Calculated properties

According to PBE, ScPS$_4$ (space group I-4) has a computed smallest direct gap of 1.615 eV.

At the PBE+D3(BJ) level, ReNbS$_2$Se$_2$ (space group R3m) shows a formation energy of -0.66 eV per atom.

At the SevenNet-l3i5 (machine-learned potential) level, Ga$_2$Cd$_4$O$_7$ (space group P6$_3$/mmc) shows a volume of 14.3 Å³ per atom.

At the PBEsol level, AgPt (space group P-6m2) shows a lattice constant a of 2.757 Å, a lattice constant c of 4.754 Å, a density of 16.07 g/cm³, a mean distance to the nearest neighbour of 2.757 Å, a shortest distance from Pt to its first shell of neighbours of 2.757 Å and a longest distance from Pt to its first shell of neighbours of 2.861 Å.

According to SevenNet-0 (machine-learned potential), Co$_8$Nb$_2$TaTi (space group P3m1) has a volume of 12.6 Å³ per atom.

At the r²SCAN level, ordered NbSe$_{0.25}$Te$_{1.75}$ (space group Pm) (remark: doubtful) shows a density of states within about 0.4 eV of the Fermi level of 0.682 states/eV per atom.

According to PBEsol, BaWSb2 (space group I4/mmm) has a formation energy of -0.25 eV per atom.

According to PET-OMAD-S (machine-learned potential), Ni$_3$Cs$_2$P$_2$I$_2$ (space group Fmm2) (-0.5% biaxial strain in the (100) plane) has a volume of 28.2 Å³ per atom.

At the PBE level, PdCoFe$_2$ (space group P4/mmm) (-4.5% biaxial strain in the (001) plane) shows a volume of 12.4 Å³ per atom.

At the PBE level, GeSi3O8 (space group P3) (-1% biaxial strain in the (0001) plane) shows a mean electron effective mass of 0.63 electron masses.

According to PBE, zinc-blende CdTe (space group F-43m) has a Poisson's ratio (Hill average) of 0.331, a longitudinal speed of sound in a polycrystal of 3.120 km/s, a transverse speed of sound in a polycrystal of 1.567 km/s and an elastic Debye temperature of 158.0 K. Experimentally, it has a Poisson's ratio of 0.41 (zincblende), a longitudinal speed of sound of 3.4 km/s (zincblende, 300 K), a transverse speed of sound of 1.7 km/s (zincblende, 300 K) and a Debye temperature of 160 K (zincblende, calorimetric, low-temperature limit).

At the PET-OMat-S (machine-learned potential) level, ordered Na$_{0.25}$Cs$_{0.75}$Br$_{0.25}$I$_{0.25}$Cl$_{0.5}$ (space group P4/mmm) shows a lowest optical phonon at the zone centre (negative if imaginary) of -107.7 cm⁻¹.

According to PET-OMAD-S (machine-learned potential), SnInAgMg (space group F-43m) (remark: without LO-TO splitting) has a highest zone-center phonon frequency of 161 cm⁻¹.

According to PBEsol, ZrSi$_5$C$_3$Ge$_3$ (space group P3m1) has a density of states within about 0.4 eV of the Fermi level of 0.274 states/eV per atom.

According to Stillinger-Weber (force field), ordered ZnS$_{0.5}$Se$_{0.375}$Te$_{0.125}$ (space group P3m1) has an elastic constant C44 of 28.37 GPa, a Poisson's ratio (Hill average) of 0.334, a longitudinal speed of sound in a polycrystal of 5.352 km/s, a transverse speed of sound in a polycrystal of 2.670 km/s and an elastic Debye temperature of 317.3 K.

At the PBEsol level, Ni4FeNd (space group P-6m2) (at 8 GPa) shows a net magnetic moment of 1.04 μB per atom. Experimentally, Ni4FeNd (P6/mmm) at ambient pressure has a saturation moment per atom of 0.895 μB.

According to LAK, NaSbTe$_2$ (space group P3m1) (remark: doubtful; without LO-TO splitting) has a highest zone-center phonon frequency of 186 cm⁻¹.

According to rigid-ion Morse (force field), ZrO$_2$ (space group P4$_2$/nmc) (+3.6% biaxial strain in the (001) plane, other dimensions held) (remark: doubtful; without LO-TO splitting) has a highest zone-center phonon frequency of 701 cm⁻¹. When unstrained ZrO2 (tetragonal, P42/nmc) is measured, the highest zone-centre phonon is 648 cm⁻¹ (powder, Raman spectroscopy).

According to MS2, WMo3S4Te4 (space group Pm) (+1.5% biaxial strain in the (001) plane) has a computed smallest direct gap of 1.142 eV.

At the GW (G0W0@PBEsol) level, MoSeTe (space group R3m) (+4.5% shear strain between [1-100] and [0001]) shows a computed smallest direct gap of 1.714 eV.

According to PBEsol, Hf4Zr3N7 (space group R-3m) has a density of states within about 0.4 eV of the Fermi level of 0.300 states/eV per atom.

At the PBEsol level, a sheet of ZrTe2I2 shows an electron affinity of 4.34 eV.

According to PBEsol, LiVF5 (space group C2/c) (spins ferromagnetic) (remark: doubtful) has a lattice constant a of 8.150 Å and a lattice constant b of 6.563 Å.

At the PBEsol level, VSi (space group Pnma) (remark: doubtful: it includes the strain energy of another functional's geometry) shows an energy relative to the Cmmm structure of -78.91 meV/atom.

According to PBEsol, MoNbN$_2$ (space group P-6m2) has a density of states within about 0.2 eV of the Fermi level of 0.390 states/eV per atom.

At the GLLB-SC level, Sn$_4$HfS$_{10}$ (space group P-3m1) shows a computed band gap of 2.10 eV.

At the vdW-DF2 level, Zr2Nb3C2N3 (space group R3m) (at 3 GPa) shows a volume of 12.3 Å³ per atom.

At the PBE+D3 level, Al$_2$Ba$_3$Si$_2$ (space group Immm) (+2% biaxial strain in the (010) plane) shows a density of states within about 0.2 eV of the Fermi level of 0.415 states/eV per atom, an energy relative to the unstrained cell of 5.690 meV/atom and a mean in-plane stress, positive in tension of 1.532 GPa.

According to LDA, Sr2Pd2In (space group C2/c) (+1.5% biaxial strain in the (100) plane) has a density of states within about 0.2 eV of the Fermi level of 0.448 states/eV per atom.

At the PBE level, CdLi$_2$SiS$_4$ (space group I-4) shows a volume of 21.3 Å³ per atom.

At the LAK level, ordered W$_{0.5}$Mo$_{0.5}$S$_{1.5}$Se$_{0.5}$ (space group P3m1) (-1.2% biaxial strain in the (0001) plane) shows a hole mass (harmonic mean over directions) of 0.777 m_e.

According to PBEsol, Cr2SbTe (space group P-6m2) (+1.2% biaxial strain in the (0001) plane) has a density of states within about 0.2 eV of the Fermi level of 0.572 states/eV per atom, a mean Fermi velocity of 4.201 10⁵ m/s, a spin polarisation near the Fermi level of 29.73 %, a largest spin moment on one atom of 2.947 μB, an energy relative to the unstrained cell of 2.725 meV/atom and a mean in-plane stress, positive in tension of 1.791 GPa.